r2SCAN gives Cu$_2$Pd$_2$Cr (C2/m) a largest sphere-integrated spin magnetic moment of 3.35 Bohr magnetons.
r2SCAN gives SrCa2SbO6 (P1) a largest sphere-integrated spin magnetic moment of 0.46 Bohr magnetons.
r2SCAN+U+rVV10 predicts that Fr2WI6 (Fm-3m) has a largest sphere-integrated spin magnetic moment of 1.60 Bohr magnetons.
r2SCAN+U gives InMnCl$_2$F (P4/mmm) a largest sphere-integrated spin magnetic moment of 4.10 Bohr magnetons.
r2SCAN+U gives CoPO4 (Pna21) a largest sphere-integrated spin magnetic moment of 2.89 Bohr magnetons, an average spin splitting within 1 eV below the valence band maximum of 0.017 eV, an average spin splitting in the lowest 1 eV of unoccupied states of 0.005 eV and an E(best non-AM order) − E(best AM order) of 3.1 meV per magnetic atom. As measured, CoPO4 (Pnma) has an ordered moment of 3.1 μB (for Co, neutron powder diffraction).
r2SCAN+rVV10 predicts that UBi$_3$Na$_3$S$_8$ (R$\bar{3}$m) has a largest sphere-integrated spin magnetic moment of 1.90 Bohr magnetons.
r2SCAN+U+rVV10 gives TlNiCrCl6 (P312) a largest sphere-integrated spin magnetic moment of 2.74 Bohr magnetons.
r2SCAN+U+rVV10 predicts that MoTl$_2$NaCl$_6$ (R$\bar{3}$m) has a largest sphere-integrated spin magnetic moment of 2.14 Bohr magnetons.
r2SCAN gives ZnCo$_2$HfY (Imm2) a largest sphere-integrated spin magnetic moment of 0.94 Bohr magnetons.
r2SCAN gives Zn$_2$Rh$_5$Fe (I4/mmm) a largest sphere-integrated spin magnetic moment of 3.40 Bohr magnetons.
r2SCAN gives ZnRh$_{14}$Fe (Amm2) a largest sphere-integrated spin magnetic moment of 3.37 Bohr magnetons.
r2SCAN predicts that MoAg$_2$O$_5$ (C2/c) has a largest sphere-integrated spin magnetic moment of 0.33 Bohr magnetons, an average spin splitting within 1 eV below the valence band maximum of 0.053 eV, an average spin splitting in the lowest 1 eV of unoccupied states of 0.039 eV and an E(best non-AM order) − E(best AM order) of 2.3 meV per magnetic atom.
r2SCAN+U+rVV10 gives MnIn3Br5 (I4/mcm) a largest sphere-integrated spin magnetic moment of 4.41 Bohr magnetons.
r2SCAN gives Y4Sc3 (C2/m) a largest sphere-integrated spin magnetic moment of 0.69 Bohr magnetons.
r2SCAN predicts that Sn$_3$NiV$_{12}$ (Pmmm) has a largest sphere-integrated spin magnetic moment of 1.29 Bohr magnetons, an average spin splitting within 1 eV below the valence band maximum of 0.028 eV, an average spin splitting in the lowest 1 eV of unoccupied states of 0.034 eV and a maximum spin polarisation of the current of 9 %.
r2SCAN+U predicts that GaCoCuF$_6$ (P$\bar{3}$1c) has a largest sphere-integrated spin magnetic moment of 2.64 Bohr magnetons.